DFT-HSE06 gives stannic oxide (space group Pnma) a cell volume per atom of 13.2 Å3/atom. In experiments on SnO2 (P42/mnm), the volume is 11.92 Å³/atom (diffraction). DFT-r2SCAN gives Tl2MgNiAl10F36 (space group P3m1) a cell volume per atom of 14.0 Å3/atom. DFT-r2SCAN gives Cs2KCuSiTe4 (space group P212121) a cell volume per atom of 37.8 Å3/atom. DFT-r2SCAN predicts that CoNi₂Ga₇ intermetallic (space group I4/mmm) has a cell volume per atom of 14.6 Å3/atom. r2SCAN+U gives FeCrF₆ (iron chromium fluoride) (space group R-3) a cell volume per atom of 12.1 Å3/atom. r2SCAN+U predicts that VBO₄ (space group P2/c) has a cell volume per atom of 11.8 Å3/atom. DFT-r2SCAN gives Ga2TaNb3O12 (space group Cmmm) a cell volume per atom of 11.1 Å3/atom. DFT-r2SCAN gives V3NiB5 (space group Cmcm) a cell volume per atom of 8.3 Å3/atom. r2SCAN+U gives CsK2Na3Mo6O12 (space group P-3m1) a cell volume per atom of 13.2 Å3/atom. DFT-r2SCAN predicts that Sc3ZrN4 (space group Pm-3m) has a cell volume per atom of 11.5 Å3/atom. r2SCAN+rVV10 gives germanium monotelluride (space group P2₁3) a cell volume per atom of 27.3 Å3/atom. Experiment gives GeTe (Fm-3m) a volume of 27.27 Å³/atom (diffraction). DFT-r2SCAN gives Cs₃Al₃OSe₄S (space group P2₁/c) a cell volume per atom of 31.8 Å3/atom. r2SCAN+rVV10 predicts that Sb2SeS2 (space group R3m) has a cell volume per atom of 25.2 Å3/atom. DFT-r2SCAN predicts that RbBiSb (rubidium bismuth antimonide) (space group C2/m) has a cell volume per atom of 43.2 Å3/atom. r2SCAN+rVV10 predicts that NaAsSeS (space group Cc) has a cell volume per atom of 24.2 Å3/atom. DFT (LDA) gives TiMo₄N₃ (titanium molybdenum nitride) (space group I4/mmm) a cell volume per atom of 11.0 Å3/atom. MS2 predicts that KBeZn12 (space group Fm-3c) has a cell volume per atom of 15.1 Å3/atom. DFT-r2SCAN gives Mg₃VO₂N₂ (space group R-3m) a cell volume per atom of 9.2 Å3/atom. DFT-r2SCAN gives CaBi₂O₄ (calcium bismuth oxide) (space group C2/c) a cell volume per atom of 17.7 Å3/atom. DFT-r2SCAN gives SrCuBS₄ (space group P4₂/mnm) a cell volume per atom of 22.8 Å3/atom. DFT-r2SCAN gives Bi₂In₂Ga₃SnO₁₁ (space group P3m1) a cell volume per atom of 13.3 Å3/atom.